First-principles data

YPd2Zn [R-3m, rhombohedral]
functional: rMS-RPBEl
volume: 19 Å³/atom

Ta5Cu [P4/mmm, tetragonal]
functional: HSE06 hybrid DFT
volume: 17 Å³/atom

Ba6NiCu [P-31c, trigonal]
functional: DFT-LDA
volume: 43 Å³/atom

Nb2TiTa2C5 [R3m, rhombohedral], P = 4 GPa
functional: r2SCAN meta-GGA
volume: 11 Å³/atom

MnGaSi [Pnma, orthorhombic]
functional: HSE06 hybrid DFT
volume: 12 Å³/atom

C3Si7 [Cm, monoclinic]
functional: r2SCAN meta-GGA
volume: 14 Å³/atom

anatase TiO2 [I41/amd], -1.5% uniaxial strain along [100]
functional: DFT (PBEsol)
volume: 11 Å³/atom
experiment: unstrained TiO2 (I41/amd): volume = 11.35 Å³/atom (298 K, diffraction)

Hf3PbO [Cmcm, orthorhombic], (010) biaxial strain, ε = -1%
functional: PET-OMAD-S (machine-learned potential)
volume: 17 Å³/atom

Ta4ReSe10 [Cm]
functional: BEEF-vdW
volume: 23 Å³/atom

Mg3NbIr4 [I4_1/amd, tetragonal]
functional: r2SCAN meta-GGA
volume: 15 Å³/atom

Rh4Ni3PtGe4 [P-43m], at 12 GPa
functional: r2SCAN meta-GGA
volume: 14 Å³/atom

RuIn3 [P42/mnm], +1% uniaxial strain along [100]
functional: PET-MAD-S 1.6 (machine-learned potential)
volume: 22 Å³/atom

HfZrSe2Te2 [P-3m1, trigonal], (0001) biaxial strain, ε = -0.5%
functional: rev-vdW-DF2
volume: 27 Å³/atom

InScTl2Se4 [P2/m, monoclinic]
functional: PET-OMat-S (machine-learned potential)
volume: 28 Å³/atom

ScHfTaO6 [P-31c, trigonal]
functional: PET-OMat-S (machine-learned potential)
volume: 12 Å³/atom

Pb3SnS2Se2 [Pmm2, orthorhombic]
functional: MACE-MPA-0 (machine-learned potential)
volume: 28 Å³/atom

BaAgCuPb2 [P4/nmm, tetragonal]
functional: r2SCAN meta-GGA
volume: 27 Å³/atom

CsCl-type FeSi, (111) biaxial strain, ε = +1.5%
functional: r2SCAN meta-GGA
volume: 10 Å³/atom

V2GaB [P6_3/mmc, hexagonal]
functional: HSE06 hybrid DFT
volume: 12 Å³/atom

HfSnO4 [Pmn21], +3% uniaxial strain along [001]
functional: PET-OMAD-S (machine-learned potential)
volume: 12 Å³/atom

Ta4Mn3 [I4/mmm]
functional: r2SCAN meta-GGA
volume: 15 Å³/atom

Sc5Sb4Se [I4/m]
functional: r2SCAN meta-GGA
volume: 24 Å³/atom

Ir2ZnAl [Fm-3m]
functional: MACE-MPA-0 (machine-learned potential)
volume: 14 Å³/atom

ordered Sn0.6Si0.4 [R-3m, rhombohedral], P = 1.5 GPa
functional: PET-MAD-S 1.6 (machine-learned potential)
volume: 28 Å³/atom